DFT results

Within LAK, Ti4Si3Ge (space group Cmmm) (remark: doubtful: it includes the strain energy of another functional's geometry) is found to have a formation energy per atom of -0.4 eV atom⁻¹.
When TaS2 (P63/mmc) is measured, the formation enthalpy is -354 kJ/mol (powder, Kubaschewski's thermochemical tables). 2H-tantalum disulphide (space group P63/mmc) was studied in PBE+D3(BJ), where its formation energy per atom equals -1.2 eV atom⁻¹.
L12 Ni3Pd (FM) was studied in r2SCAN, where its formation energy per atom equals 0.0 eV atom⁻¹.
Within PET-OMat-S (machine-learned potential), NbS4Sn (space group P-6m2) (remark: doubtful: it includes the strain energy of another functional's geometry) is found to have a formation energy per atom of -0.5 eV atom⁻¹.
Within r2SCAN+D3(BJ), GaNbSe2Te2 (space group P-6m2) is found to have a formation energy per atom of -0.3 eV atom⁻¹.
As2Rb2Sn (space group Ibam) was studied in r2SCAN, where its formation energy per atom equals -0.6 eV atom⁻¹.
Cl3PSr3 (space group Pm-3m) was studied in PBEsol, where its formation energy per atom equals -2.1 eV atom⁻¹.
Al6NP5 (space group C222) was studied in PBEsol, where its formation energy per atom equals -0.7 eV atom⁻¹.
C2MoW (space group Pmm2) was studied in PBEsol, where its formation energy per atom equals -0.2 eV atom⁻¹.
Within PBE, SrTiPt2Ga2 (space group Imm2) is found to have a formation energy per atom of -0.6 eV atom⁻¹.
NiAs-type titanium(II) telluride was studied in SevenNet-0 (machine-learned potential), where its formation energy per atom equals -0.7 eV atom⁻¹.
Within SevenNet-0 (machine-learned potential), CdLu4Pd (space group F-43m) is found to have a formation energy per atom of -0.5 eV atom⁻¹.
Within PET-OMat-S (machine-learned potential), TaZr2MoB8 (space group Pmmm) is found to have a formation energy per atom of -0.7 eV atom⁻¹.
Within PBEsol, O4SiSn (space group F-43m) is found to have a formation energy per atom of -2.0 eV atom⁻¹.
Bi2Ga2InSb (space group P3m1) was studied in PET-OMAD-S (machine-learned potential), where its formation energy per atom equals 0.0 eV atom⁻¹.
N7V6Zr (space group R-3) was studied in rev-vdW-DF2 (remark: doubtful: it includes the strain energy of another functional's geometry), where its formation energy per atom equals -1.3 eV atom⁻¹.
Pb2STe (space group C2/m) was studied in r2SCAN (remark: doubtful: it includes the strain energy of another functional's geometry), where its formation energy per atom equals -0.6 eV atom⁻¹.
AuClGaN (space group R3m) was studied in PBEsol, where its formation energy per atom equals 0.1 eV atom⁻¹.
Within PW91, Co3Fe2Pt3 (space group R-3m) (remark: doubtful: it includes the strain energy of another functional's geometry) is found to have a formation energy per atom of 0.0 eV atom⁻¹.
Within PBEsol, HfPb3S9Ti2 (space group Cmmm) is found to have a formation energy per atom of -0.9 eV atom⁻¹.
F7LiV2 (space group C2/c) was studied in PBE+U, where its formation energy per atom equals -3.2 eV atom⁻¹.
Within SevenNet-l3i5 (machine-learned potential), BiLiNb2O6 (space group P4/mmm) is found to have a formation energy per atom of -2.0 eV atom⁻¹.
Al4Te2SeS (space group P3m1) was studied in PBE+D3(BJ), where its formation energy per atom equals -0.5 eV atom⁻¹.
Within PBEsol, 9R-barium manganese trioxide (space group R-3m) (remark: not the ground state) is found to have a formation energy per atom of -2.4 eV atom⁻¹.
Within PBE+U, Fe3O12SrTi4 (space group Im-3) is found to have a formation energy per atom of -2.9 eV atom⁻¹.
CHfNZr (space group P3m1) was studied in r2SCAN+rVV10, where its formation energy per atom equals -1.5 eV atom⁻¹.
When SnSe (Pnma) is measured, the formation enthalpy is -83.27 kJ/mol (298 K, Knudsen effusion mass spectrometry). Within LDA, α-tin(II) selenide (space group Pnma) is found to have a formation energy per atom of -0.4 eV atom⁻¹.
Within r2SCAN+rVV10, Al4As7Ga3 (space group R3m) (R3m site ordering, fraction of unlike pairs = 29%) (remark: doubtful: it includes the strain energy of another functional's geometry) is found to have a formation energy per atom of -0.5 eV atom⁻¹.
Within PBEsol, AgAlHf2O6 (space group P4/mmm) (remark: doubtful: it includes the strain energy of another functional's geometry) is found to have a formation energy per atom of -2.2 eV atom⁻¹.
AlGaP2 (space group P3m1) was studied in PBEsol, where its formation energy per atom equals -0.5 eV atom⁻¹.
IrScSi3 (space group I4mm) was studied in LAK (remark: doubtful: it includes the strain energy of another functional's geometry), where its formation energy per atom equals -0.6 eV atom⁻¹.
Within r2SCAN+rVV10, Bi2CaGeZn (space group P-6m2) is found to have a formation energy per atom of -0.1 eV atom⁻¹.